ordered Hg₀.₇₅Zn₀.₂₅Te (#6), ε_[100] = -3.6%, uniaxial by DFT-PBEsol -> atomic volume 32 A^3/atom
VNi₆Bi (#123), ε_biax = -3% in the (001) plane by HISS -> atomic volume 12 A^3/atom
ZrTiMnPd (#99) by DFT-PBEsol (remark: doubtful: it relaxed to a cell whose proportions differ from the given one's by over 8%) -> atomic volume 15 A^3/atom
Si₅CGe₄ (#119), pressure: 12 GPa by r2SCAN+SOC -> atomic volume 17 A^3/atom
InGa₅ScSb₇ (#160) by r2SCAN+SOC -> atomic volume 31 A^3/atom
KZn₂AlS₄ (#121) by r2SCAN+D3(BJ)+SOC -> atomic volume 22 A^3/atom
PdMn₇ (#225) by DFT (LDA) (remark: doubtful) -> atomic volume 11 A^3/atom
InB4NSb4 (R3m) by hybrid DFT (HSE06) -> atomic volume 18 A^3/atom
Li₂BiIO₆ (#225) by hybrid DFT (HSE06) -> atomic volume 14 A^3/atom
NbPt₂ (#71) by CHGNet 0.3.0 (machine-learned potential) (remark: doubtful: it relaxed to a cell whose proportions differ from the given one's by over 8%) -> atomic volume 16 A^3/atom [lab value: volume 15.60 Å³/atom (diffraction)]
TiMo₃Ru₄ (#187) by HISS -> atomic volume 14 A^3/atom
K₃H₂F (#139) by SevenNet-0 (machine-learned potential) -> atomic volume 21 A^3/atom
At2I (C2) by r2SCAN+D3(BJ) -> atomic volume 46 A^3/atom
Rb₂CsKAg₄Te₄ (#12) by hybrid DFT (HSE06) -> atomic volume 36 A^3/atom
IrCuAl2 (Fm-3m) by r2SCAN+rVV10 -> atomic volume 13 A^3/atom
ScIrFeGa (#216) by hybrid DFT (HSE06) -> atomic volume 15 A^3/atom
Sr4SSe3 (Pmmm) by MACE-MPA-0 (machine-learned potential) -> atomic volume 30 A^3/atom
Ca₃CdO₄ (#65) by DFT-PBEsol -> atomic volume 13 A^3/atom
K₃TeF (#221) by DFT (r2SCAN) -> atomic volume 29 A^3/atom
CaSbO2Cl (P21/m) by PET-MAD-S 1.6 (machine-learned potential) -> atomic volume 19 A^3/atom
NaBC (#194), ε_biax = +1.5% in the (0001) plane by DFT (LDA) -> atomic volume 9 A^3/atom
Ti₂Co₃NiAl₆ (#107), pressure: 1.5 GPa by PET-OMAD-S (machine-learned potential) -> atomic volume 13 A^3/atom
InCu3S2 (C2/m) by r2SCAN+rVV10 -> atomic volume 17 A^3/atom
In₃Al₂P₄As (#44) by DFT-PBEsol -> atomic volume 24 A^3/atom
Cu₃BiSe₄ (#12) by hybrid DFT (HSE06) -> atomic volume 21 A^3/atom
NbOsBi (F-43m) by DFT (r2SCAN) -> atomic volume 21 A^3/atom
RuNiAl₂ (#225) by DFT (LDA) -> atomic volume 12 A^3/atom
Au₃Al (#166) by DFT (r2SCAN) -> atomic volume 17 A^3/atom
Li₂HfIn₃ (#123) by DFT (r2SCAN) -> atomic volume 20 A^3/atom
ZnWO₄ (#88) by DFT-PBEsol -> atomic volume 11 A^3/atom [lab value: ZnWO4 (P2/c): volume 11.03 Å³/atom (diffraction)]
VAu₄ (#12) by DFT (r2SCAN) -> atomic volume 17 A^3/atom
SnPb2SiO8 (Cmmm) by DFT (r2SCAN) -> atomic volume 12 A^3/atom